Calculated properties

MnZnOS [P3m1, #156] / GGA-PBE (remark: doubtful: the gap is so narrow that the bands may be crossed or inverted) / theoretical electronic band gap 0.02 eV
Cd₂Zn₂SnGeO₈ [Pmm2, #25] / HSE06@PBE / theoretical electronic band gap 2.23 eV
BaCl2 [P-62m], (10-10) surface, 6.9 Å film / PBE0@PBE / theoretical electronic band gap 7.47 eV
ruthenium(IV) sulfide (RuS₂) [Pnnm, #58] / r²SCAN / theoretical electronic band gap 0.97 eV [experimental value: RuS2 (Pa-3): band gap 1.3 eV (single crystal, optical)]
SnBi₂Se₂Te₂ [R3m, #160] / HSE06 (remark: doubtful: the step to a band edge, which was taken from another method's bands, may not hold here) / theoretical electronic band gap 0.00 eV
TiAs [P63/mmc] / GGA-PBE / theoretical electronic band gap 0.00 eV
Cu₃Ni [Pm3̄m, #221], (111)-oriented surface, 8.2-Å-thick slab / r2SCAN+rVV10 / theoretical electronic band gap 0.00 eV [experimental value: bulk Cu0.75Ni0.25 (alloy, Fm-3m): band gap 0 eV (metallic, no gap)]
tripotassium phosphide (K₃P) [P6₃/mmc, #194] / GGA-PBEsol / theoretical electronic band gap 0.18 eV